Calculated properties

Q: What does DFT-PBEsol give for Br5ClRb2Te (space group I4, no. 79)?
A: The reciprocal of the direction-averaged inverse hole effective mass is 1.346 m₀, the frequency of the highest optical mode at Γ in the computed cell is 242.4 cm-1 and the formation energy referenced to the I4/m phases of Rb2TeBr6 and Rb2TeCl6 is 3.041 meV per atom.

Task: estimate the DFT-PBEsol result for Al2As3In (space group Pmn2_1, no. 31).
Answer: reciprocal of the direction-averaged inverse hole effective mass 0.342 m₀, Voigt–Reuss–Hill shear modulus 34.78 GPa, Young's modulus (Voigt–Reuss–Hill average) 88.80 GPa, Poisson's ratio (Hill) 0.276 and Vickers hardness (empirical model) 5.252 GPa

Task: estimate the DFT-HSE06 result for Al2O4Sr (space group P6_322, no. 182) (in the BaAl2O4 lattice).
Answer: calculated band gap 4.97 eV
Measurements on unstrained Al2O4Sr (P21) find a band gap of 6.5 eV.

Q: What does TPSSh give for ScInN2 (space group P4/nmm) (+1.5% biaxial strain in the (001) plane, other dimensions held)?
A: The calculated Eg^dir is 1.383 eV.

Task: estimate the N12-SX result for GeSi5 (space group P2_1, no. 4).
Answer: calculated band gap 1.56 eV

Task: estimate the MEAM (force field) result for L12 Fe3Pt.
Answer: mean atomic volume 12.6 Å³/atom
Measurements on it find a volume of 12.97 Å³/atom (diffraction).

Task: estimate the EAM (force field) result for Ti4W5 (space group P-3m1, no. 164).
Answer: C44 87.92 GPa, Poisson's ratio (Hill) 0.303, polycrystalline longitudinal sound velocity 5.370 km s⁻¹, aggregate shear-wave velocity VS 2.856 km s⁻¹ and Debye temperature ΘD from the average sound velocity 372.5 K

Task: estimate the N12-SX result for chalcostibite CuSbS2 (space group Pnma) (-1.2% biaxial strain in the (100) plane).
Answer: calculated band gap 1.57 eV
Experiment gives unstrained CuSbS2 (Pnma) a band gap of 1.5 eV (approximate).

Task: estimate the PET-OMAD-S (machine-learned potential) result for InB4P3As2 (space group Imm2).
Answer: Debye temperature ΘD from the average sound velocity 583.1 K

Task: estimate the PET-OMat-S (machine-learned potential) result for Ta3W2 (space group I4/mmm, no. 139) (remark: without LO-TO splitting).
Answer: highest Γ-point phonon frequency 174 cm-1

Q: What does PET-MAD-S 1.6 (machine-learned potential) give for Cu2GaSnSr (space group Imm2, no. 44) (remark: without LO-TO splitting)?
A: The highest Γ-point phonon frequency is 202 cm-1.

Q: What does PET-OMAD-S (machine-learned potential) give for GaNbO4 (space group C2/m, no. 12) (remark: without LO-TO splitting)?
A: The highest Γ-point phonon frequency is 893 cm-1.

Q: What does DFT-r2SCAN give for Be3HgS3Se (space group R3m)?
A: The electron band mass is 0.27 m₀.

Task: estimate the DFT-HSE06 result for AgMgTe2 (space group Amm2, no. 38) (remark: doubtful: it relaxed to a cell whose proportions differ from the given one's by over 8%).
Answer: D(E) averaged from about 0.2 eV below to about 0.2 eV above EF 0.318 states/eV per atom and ⟨vF⟩ 6.785 10⁵ m/s

Task: estimate the DFT-PBEsol result for K2O3Pd (space group C2/m, no. 12).
Answer: formation energy from the elements -0.95 eV per atom

Q: What does SCAN give for NiTa (space group P4/nmm, no. 129)?
A: The D(E) averaged from about 0.2 eV below to about 0.2 eV above EF is 0.518 states/eV per atom and the ⟨vF⟩ is 4.744 10⁵ m/s.

Task: estimate the MS2 result for CaCl4CsRb (space group I4mm, no. 107) ((001) in-plane biaxial strain of +2.4%).
Answer: strain energy 5.714 meV per atom and mean in-plane stress (negative in compression) 0.976 GPa

Task: estimate the rVV10 result for P2S3Sb2 (space group R-3m, no. 166).
Answer: frequency of the lowest Γ-point optical mode (negative values denote imaginary frequencies) -132.1 cm-1

Q: What does DFT-PBEsol give for C2InSiTi4 (space group P-6m2, no. 187)?
A: The K0 is 156 GPa.

Task: estimate the AM05 result for SrAuSb (space group P-6m2).
Answer: K0 54 GPa

Task: estimate the DFT-r2SCAN result for Mo2N (space group P-31m, no. 162).
Answer: frequency of the lowest Γ-point optical mode (negative values denote imaginary frequencies) 136.6 cm-1

Q: What does r2SCAN+SOC give for SrZnSi3 (space group I4mm)?
A: The mean atomic volume is 19.3 Å³/atom.

Q: What does DFT-r2SCAN give for MgCdZnTe3 (space group R3m)?
A: The frequency of the lowest Γ-point optical mode (negative values denote imaginary frequencies) is 29.70 cm-1.

Q: What does DFT-r2SCAN give for cubic antiperovskite OPbSr3?
A: The mean atomic volume is 27.6 Å³/atom.
When it is measured, the volume is 27.32 Å³/atom (diffraction).

Task: estimate the PBEsol+SOC result for Cd2CuZnO4 (space group P-42m) (remark: doubtful: the cell and its end members may not have kept one structure).
Answer: formation energy referenced to the P-43m phases of Cd3ZnO4 and Cu3ZnO4 43.34 meV per atom

Task: estimate the DFT-r2SCAN result for Ag2Al2Ga (space group P-3m1, no. 164).
Answer: D(E) averaged from about 0.2 eV below to about 0.2 eV above EF 0.335 states/eV per atom, directionally averaged bare plasma frequency 6.865 eV, basal-plane Drude plasma energy ħω_p 7.188 eV, bare c-axis plasma frequency ωp,c 6.168 eV, bulk resistivity × MFP, directional mean 11.05 10⁻¹⁶ Ω m² and in-plane ρ0 × λ (⊥ c) 10.31 10⁻¹⁶ Ω m²

Task: estimate the DFT-HSE06 result for CdSiN2 (space group I-42d).
Answer: calculated band gap 3.08 eV

Task: estimate the DFT-PBEsol result for rock-salt InN (space group Fm-3m, no. 225) (-0.5% uniaxial deformation along [111]).
Answer: D(E) averaged from about 0.2 eV below to about 0.2 eV above EF 0.018 states/eV per atom, strain energy 0.295 meV per atom and uniaxial stress σ (positive in tension) -1.508 GPa

Q: What does PET-MAD-S 1.6 (machine-learned potential) give for FrNbSSe3Tl2 (space group Cm, no. 8)?
A: The mean atomic volume is 34.5 Å³/atom.

Q: What does DFT-r2SCAN give for CdCs2H4 (space group I4/mmm, no. 139)?
A: The frequency of the lowest Γ-point optical mode (negative values denote imaginary frequencies) is -60.37 cm-1, the average high-frequency dielectric constant is 4.093, the orientationally averaged refractive index in the long-wavelength limit is 2.023 and the birefringence n∥ − n⊥ relative to the optic axis is -0.168.

Q: What does WC give for PtTe5 (space group P2/m) (+3.38% shear strain between [010] and [100])?
A: The D(E) averaged from about 0.2 eV below to about 0.2 eV above EF is 0.278 states/eV per atom.

Task: estimate the optB88-vdW result for AuInNiSn (space group P3m1, no. 156) ((11-20) in-plane biaxial strain of +1.5%).
Answer: calculated band gap 0.00 eV